First-principles data

pyrite-type SnO2, +3.38% shear strain between [110] and [001]
functional: HSE12s
calculated band gap: 2.99 eV
lab value: unstrained SnO2 (P42/mnm): band gap 3.6 eV (300 K, optical)

orthorhombic Ba2HfZrF12 (space group C222, no. 21), +1.5% biaxial strain in the (100) plane
functional: M08-SO
calculated band gap: 12.24 eV

rhombohedral FrCrS2 (space group R-3m, no. 166)
functional: DFT (r2SCAN)
calculated band gap: 1.59 eV

monoclinic NaLiMgZrSe4 (space group P2/m, no. 10), -0.5% uniaxial strain along [100]
functional: vdW-DF-cx
calculated band gap: 0.56 eV

cubic PdAu (space group Pm-3m, no. 221)
functional: WC
calculated band gap: 0.00 eV

trigonal Cd6S4SeTe (space group P3m1, no. 156)
functional: PBEsol+D3(BJ)
calculated band gap: 0.00 eV

Co2PdPt4 (space group I4mm), on the lattice of Co2PdNi4
functional: hybrid DFT (HSE06)
calculated band gap: 0.00 eV

monoclinic Zr3CoBi (space group P2_1/m, no. 11)
functional: hybrid DFT (HSE06)
calculated band gap: 0.00 eV

CrMo2Mn6Si3 (space group C2/m)
functional: HISS
calculated band gap: 0.00 eV

Li (space group Im-3m)
functional: HSE03
calculated band gap: 0.00 eV
lab value: band gap 0 eV (bcc, a metal, no gap)

orthorhombic Y6Au4AlGa (space group Pmmm, no. 47)
functional: HISS
calculated band gap: 0.00 eV

B2 PdAl (space group Pm-3m)
functional: DFT (LDA)
calculated band gap: 0.00 eV